First-principles data

Task: estimate the DFT (PBE) result for ScInN2 (P-4m2) ([001] axis strained uniaxially by +2.4%).
Answer: calculated direct gap Eg,dir 1.777 eV

Task: estimate the PBE0 result for CdPbS2 (P-4m2).
Answer: calculated direct gap Eg,dir 2.565 eV

Task: estimate the GW (G₀W₀@PBE) result for PbZnSe2 (P-4m2).
Answer: calculated direct gap Eg,dir 1.728 eV

Q: What does GW (G₀W₀@PBE) give for boron nitride (F-43m) (+1.5% biaxial strain parallel to (001))?
A: The calculated direct gap Eg,dir is 10.68 eV.
As measured, BN (hexagonal (h-BN), P63/mmc) has a smallest direct gap of 6.45 eV (film, doped, 300 K, photocurrent excitation spectroscopy).